Calculated properties

When NbAs (I41md, tetragonal) (ε_[110] = -1.5%, uniaxial) is calculated with DFT-r2SCAN, the lattice constant a is 3.429 Å, the unit-cell parameter c is 11.88 Å, the ρ is 7.980 g/cc, the mean distance to the closest neighbouring atom is 2.602 Å, the minimum distance from As to its nearest neighbors is 2.602 Å and the longest As bond length in the first coordination shell is 2.634 Å. In the lab, unstrained NbAs (tetragonal, I41md) shows a = 3.454, c = 11.684 Å (powder, 300 K, synchrotron XRD) and a density of 7.93 g/cm³.
When TaAsSe (P4/nmm, tetragonal) is calculated with DFT-r2SCAN, the lattice constant a is 3.886 Å, the unit-cell parameter c is 7.408 Å, the ρ is 9.939 g/cc and the mean distance to the closest neighbouring atom is 2.711 Å.